PBEsol run on Sc3Zr3MnAs2 (space group P31m) finished: a-axis lattice constant = 7.393 angstrom, c-axis length = 3.625 angstrom
r2SCAN run on La₂Sc₄Ge₃O₂ (space group I4/mmm) finished: a-axis lattice constant = 4.325 angstrom, c-axis length = 23.79 angstrom
r2SCAN run on Ta₃Ti₂VC₆ (space group P1̄), niobium incorporated on the tantalum sublattice (site 2 of 2), 1 in every 6 substituted finished: a-axis lattice constant = 3.101 angstrom, unit-cell parameter b = 5.344 angstrom, c-axis length = 8.173 angstrom, ⟨d⟩ from the doped site to its 6 NNs = 2.210 angstrom, ΔV_atom/V_atom = 0.081 %
r2SCAN run on MgNbIrNi (space group F-43m), Ru substituting for Ir, 1 in 8 finished: a-axis lattice constant = 6.186 angstrom, ⟨d⟩ from the doped site to its 8 NNs = 2.672 angstrom, ΔV_atom/V_atom = -0.159 %
r2SCAN run on Co2ZrSi2 (space group I4/mmm), Mo substituting for Co, 1 in 10 finished: a-axis lattice constant = 3.757 angstrom, c-axis length = 9.690 angstrom, ⟨d⟩ from the doped site to its 4 NNs = 2.375 angstrom, ΔV_atom/V_atom = 3.011 %
PBEsol run on Ti₃Co (space group Imm2) finished: a-axis lattice constant = 2.854 angstrom, unit-cell parameter b = 8.754 angstrom, c-axis length = 4.752 angstrom, volumetric mass density = 5.665 g/cc, average nearest-neighbor distance ⟨dNN⟩ = 2.414 angstrom, shortest interatomic distance = 2.394 angstrom
r2SCAN run on Hf₃Zr₃CN₃ (space group Cm), tantalum incorporated on the hafnium sublattice (next to 3 N), 1 in every 9 substituted finished: a-axis lattice constant = 5.617 angstrom, unit-cell parameter b = 3.243 angstrom, c-axis length = 15.80 angstrom, ⟨d⟩ from the doped site to its 3 NNs = 2.246 angstrom, ΔV_atom/V_atom = -0.935 %
r2SCAN run on In₄Al₂N₅As (space group Cm) finished: a-axis lattice constant = 13.39 angstrom, unit-cell parameter b = 3.422 angstrom, c-axis length = 8.352 angstrom
PBEsol run on Mn₅PtNi₆ (space group Pmmm) finished: a-axis lattice constant = 3.312 angstrom, unit-cell parameter b = 5.358 angstrom, c-axis length = 8.040 angstrom
r2SCAN run on Ta6W5Al (space group C2/m), Re substituting for W (site 3 of 3), 1 in 10 finished: a-axis lattice constant = 7.886 angstrom, unit-cell parameter b = 13.72 angstrom, c-axis length = 4.546 angstrom, ⟨d⟩ from the doped site to its 14 NNs = 2.974 angstrom, ΔV_atom/V_atom = -0.336 %
HSE06 run on trirutile-type MgBi₂O₆, antimony incorporated on the bismuth sublattice, doped with 12.5% antimony finished: a-axis lattice constant = 4.810 angstrom, c-axis length = 9.627 angstrom, ⟨d⟩ from the doped site to its 6 NNs = 1.999 angstrom, ΔV_atom/V_atom = -1.445 %
r2SCAN run on Ag₂GeSiTe₄ (space group Fmm2) finished: a-axis lattice constant = 8.272 angstrom, unit-cell parameter b = 9.856 angstrom, c-axis length = 12.08 angstrom
rVV10 run on Sb₃AsTe₃ (space group C2/m) finished: a-axis lattice constant = 7.463 angstrom, unit-cell parameter b = 4.318 angstrom, c-axis length = 28.09 angstrom
HSE06 run on MgAl₂O₄ (space group I4₁/amd) finished: a-axis lattice constant = 5.712 angstrom, c-axis length = 8.080 angstrom
r2SCAN+D3(BJ) run on 2H-SnS2 (space group P-3m1) finished: a-axis lattice constant = 3.659 angstrom, c-axis length = 5.954 angstrom, volumetric mass density = 4.397 g/cc, average nearest-neighbor distance ⟨dNN⟩ = 2.569 angstrom, average distance from Sn to its 6 nearest neighbors = 2.569 angstrom [measured: a = 3.646, c = 5.893 Å (trigonal layered, single crystal, single-crystal XRD), density 4.5 g/cm³ (288 to 298 K)]
r2SCAN run on Zr₃TiN₄ (space group I4/mmm) finished: a-axis lattice constant = 4.521 angstrom, c-axis length = 9.006 angstrom
r2SCAN run on Ti2WCu (space group P4/mmm) finished: a-axis lattice constant = 3.175 angstrom, c-axis length = 6.025 angstrom
r2SCAN run on LaPtPdGa₂ (space group Cmme), iron incorporated on the platinum sublattice, 1 in every 6 substituted finished: a-axis lattice constant = 6.066 angstrom, unit-cell parameter b = 6.492 angstrom, c-axis length = 9.905 angstrom, ⟨d⟩ from the doped site to its 5 NNs = 2.492 angstrom, ΔV_atom/V_atom = -0.376 %
r2SCAN run on cubic perovskite BaMoO₃ (space group Pm3̄m), scandium incorporated on the barium sublattice, doped with 25% scandium (remark: doubtful: the cell's symmetry or starting geometry may have kept it from a lower structure) finished: a-axis lattice constant = 4.002 angstrom, ⟨d⟩ from the doped site to its 12 NNs = 2.761 angstrom, ΔV_atom/V_atom = -2.705 %
r2SCAN run on LiIrPb₂O₆ (space group R3), gallium incorporated on the lead sublattice (site 2 of 2), 1 in every 8 substituted finished: a-axis lattice constant = 5.540 angstrom, c-axis length = 13.74 angstrom, ⟨d⟩ from the doped site to its 6 NNs = 2.089 angstrom, ΔV_atom/V_atom = -3.109 %
r2SCAN run on HfZrTi₂N₄ (space group P4/mmm) finished: a-axis lattice constant = 3.126 angstrom, c-axis length = 8.840 angstrom
r2SCAN run on tetragonal WO₃ (space group P4/ncc), ruthenium incorporated on the tungsten sublattice, 1 in every 8 substituted finished: a-axis lattice constant = 5.211 angstrom, c-axis length = 7.920 angstrom, ⟨d⟩ from the doped site to its 5 NNs = 1.854 angstrom, ΔV_atom/V_atom = -0.719 %
r2SCAN run on Mg6LaIn2 (space group P4/mmm), Ga substituting for In, 1 in 8 finished: a-axis lattice constant = 4.597 angstrom, c-axis length = 10.46 angstrom, ⟨d⟩ from the doped site to its 5 NNs = 2.753 angstrom, ΔV_atom/V_atom = -1.109 %
PBEsol run on UNCl (space group P4/nmm) finished: a-axis lattice constant = 3.811 angstrom, c-axis length = 6.970 angstrom, volumetric mass density = 9.431 g/cc, average nearest-neighbor distance ⟨dNN⟩ = 2.504 angstrom, average distance from Cl to its 13 nearest neighbors = 3.173 angstrom [measured: a = 3.979, c = 6.811 Å (diffraction)]
r2SCAN run on MnAu₂Ag₆ (space group C2/m) finished: a-axis lattice constant = 12.58 angstrom, unit-cell parameter b = 4.006 angstrom, c-axis length = 6.471 angstrom, volumetric mass density = 11.79 g/cc, average nearest-neighbor distance ⟨dNN⟩ = 2.841 angstrom, β (conventional cell) = 108.8 deg
r2SCAN run on ScPt₂Zn (space group P6₃/mmc) finished: a-axis lattice constant = 4.270 angstrom, c-axis length = 8.594 angstrom
r2SCAN run on CSiO₄ (space group P2₁) finished: a-axis lattice constant = 4.466 angstrom, unit-cell parameter b = 4.294 angstrom, c-axis length = 6.158 angstrom
r2SCAN run on HgIn₂Se₂Te₂ (space group C2) finished: a-axis lattice constant = 8.628 angstrom, unit-cell parameter b = 12.00 angstrom, c-axis length = 6.187 angstrom
HSE06 run on SrSnS₃ (space group R3̄), antimony incorporated on the tin sublattice, 1 in every 6 substituted finished: a-axis lattice constant = 6.811 angstrom, c-axis length = 19.43 angstrom, ⟨d⟩ from the doped site to its 6 NNs = 2.625 angstrom, ΔV_atom/V_atom = 0.664 %
r2SCAN run on MgCd₄ZnTe₆ (space group P3m1), antimony incorporated on the tellurium sublattice (site 5 of 6), doped with 4.17% antimony finished: a-axis lattice constant = 4.551 angstrom, c-axis length = 22.64 angstrom, ⟨d⟩ from the doped site to its 4 NNs = 2.779 angstrom, ΔV_atom/V_atom = -0.145 %
r2SCAN run on B2 ScPd, indium incorporated on the palladium sublattice, 1 in every 16 substituted finished: a-axis lattice constant = 3.311 angstrom, ⟨d⟩ from the doped site to its 8 NNs = 2.963 angstrom, ΔV_atom/V_atom = 1.476 %
r2SCAN run on Heusler MnCo2Si (space group Fm-3m), Ge substituting for Si, 1 in 8 finished: a-axis lattice constant = 5.597 angstrom, ⟨d⟩ from the doped site to its 8 NNs = 2.452 angstrom, ΔV_atom/V_atom = 0.667 %